Benchmark for K4In2Si8O21 (P21/c)

### Volume
| source | value | notes |
|---|---|---|
| lab | 14.46 Å³/atom | 296 K, diffraction |
| r2SCAN | 14.55 Å³/atom | calculated |